Calculated properties

K₂TeOF₄ in Cmcm, No. 63 was studied in HSE06 hybrid DFT, where its computed minimum vertical gap between the valence and conduction bands equals 6.55 eV. Within DFT (PBE), franklinite (ZnFe₂O₄) is found to have a computed minimum vertical gap between the valence and conduction bands of 0.37 eV. In the lab, it shows a smallest direct gap of 2.3 eV (spinel, optical). Within HSE06 hybrid DFT, CaYFeH₅ in Imm2, No. 44 is found to have a computed minimum vertical gap between the valence and conduction bands of 1.12 eV. KSb2 in C2/m was studied in HSE06 hybrid DFT, where its computed minimum vertical gap between the valence and conduction bands equals 1.05 eV. Within HSE06 hybrid DFT, MgAl₂ZrN₄ in R3m, No. 160 is found to have a computed minimum vertical gap between the valence and conduction bands of 2.36 eV. Ra₃Pr₂O₆ in R3, No. 146 was studied in HSE06 hybrid DFT (remark: 4f levels left out), where its computed minimum vertical gap between the valence and conduction bands equals 3.89 eV. Within r2SCAN meta-GGA, 6H-Ba₃NiRu₂O₉ is found to have a computed minimum vertical gap between the valence and conduction bands of 1.21 eV. AgCuBr₂ in P-4m2, No. 115 was studied in HSE06 hybrid DFT, where its computed minimum vertical gap between the valence and conduction bands equals 1.98 eV. K₂CaPdF₆ in R-3, No. 148 was studied in HSE06 hybrid DFT, where its computed minimum vertical gap between the valence and conduction bands equals 4.39 eV and its ρ equals 3.45 g/cm3. Within r2SCAN+U, LiFe₃Cr₂O₈ in Imm2, No. 44 is found to have a computed minimum vertical gap between the valence and conduction bands of 1.84 eV. Within r2SCAN+rVV10, KLiPbCl₆ in P-31c, No. 163 is found to have a computed minimum vertical gap between the valence and conduction bands of 2.14 eV. Ag2PdCl5 in P-1 was studied in HSE06 hybrid DFT, where its computed minimum vertical gap between the valence and conduction bands equals 0.69 eV. NiZr(BO₃)₂ in R-3, No. 148 was studied in DFT (PBE), where its computed minimum vertical gap between the valence and conduction bands equals 1.74 eV. Within HSEsol, FrAg₃S₂ in P-3m1, No. 164 is found to have a computed minimum vertical gap between the valence and conduction bands of 3.12 eV, a ρ of 5.28 g/cm3 and an E_hull (compound itself excluded from the hull) of -46 meV per atom. Within HSE06 hybrid DFT, La₆Sn₃Br₂Cl₄ in P3m1, No. 156 is found to have a computed minimum vertical gap between the valence and conduction bands of 0.78 eV. Ca₂P₃Cl in C2/c, No. 15 was studied in r2SCANh, where its computed minimum vertical gap between the valence and conduction bands equals 2.26 eV, its ρ equals 2.18 g/cm3 and its E_hull (compound itself excluded from the hull) equals 137 meV per atom. Within HSE06 hybrid DFT, Cu₃BSe₃ in R3c, No. 161 is found to have a computed minimum vertical gap between the valence and conduction bands of 1.71 eV. LaOF in P4₂/mmc, No. 131 was studied in HSE06 hybrid DFT, where its computed minimum vertical gap between the valence and conduction bands equals 6.27 eV. K₂CuAuBr₆ in P2₁/c, No. 14 was studied in HSE06 hybrid DFT, where its computed minimum vertical gap between the valence and conduction bands equals 0.72 eV. Cs₃CuAu₂Sb₂ in C2/m, No. 12 was studied in HSE06 hybrid DFT, where its computed minimum vertical gap between the valence and conduction bands equals 1.79 eV. tetragonal SrHfO3 in I4/mcm was studied in HSE06 hybrid DFT, where its computed minimum vertical gap between the valence and conduction bands equals 5.78 eV. In the lab, SrHfO3 (Pnma) shows a band gap of 6.1 eV (film, spectroscopic ellipsometry). Within HSE06 hybrid DFT, Ba₂OI₂ in Ibam, No. 72 is found to have a computed minimum vertical gap between the valence and conduction bands of 4.27 eV. ZnHfN2 in P63mc was studied in HSE06 hybrid DFT, where its computed minimum vertical gap between the valence and conduction bands equals 3.76 eV. LaTaO₄ in Cmc2₁, No. 36 was studied in r2SCANh, where its computed minimum vertical gap between the valence and conduction bands equals 4.85 eV, its computed band gap including spin-orbit coupling equals 4.71 eV, its ρ equals 7.80 g/cm3 and its E_hull (compound itself excluded from the hull) equals -53 meV per atom. CsMgSb in P4/nmm, No. 129 was studied in HSE06 hybrid DFT, where its computed minimum vertical gap between the valence and conduction bands equals 1.42 eV. Within HSE06 hybrid DFT, Rb₂AgVSe₄ in Fddd, No. 70 is found to have a computed minimum vertical gap between the valence and conduction bands of 2.10 eV. BiCdSe₂Br in C2/m, No. 12 was studied in HSE06 hybrid DFT, where its computed minimum vertical gap between the valence and conduction bands equals 2.02 eV. Within HSE06+D3, LiAuS in Cmme is found to have a computed minimum vertical gap between the valence and conduction bands of 2.61 eV, a ρ of 7.38 g/cm3 and an E_hull (compound itself excluded from the hull) of 12 meV per atom. Mo₃Si₂O₁₃ in P1, No. 1 was studied in HSE06 hybrid DFT, where its computed minimum vertical gap between the valence and conduction bands equals 3.19 eV. Ba₂SnTe₃ in Imm2, No. 44 was studied in HSE06 hybrid DFT, where its computed minimum vertical gap between the valence and conduction bands equals 1.44 eV. Within HSEsol, BiCu2TeBr3 in P3m1 is found to have a computed minimum vertical gap between the valence and conduction bands of 0.86 eV, a computed band gap including spin-orbit coupling of 0.07 eV, a ρ of 6.02 g/cm3 and an E_hull (compound itself excluded from the hull) of 50 meV per atom. Within DFT (PBE), LuBe2F7 in Cmmm is found to have a computed minimum vertical gap between the valence and conduction bands of 7.09 eV.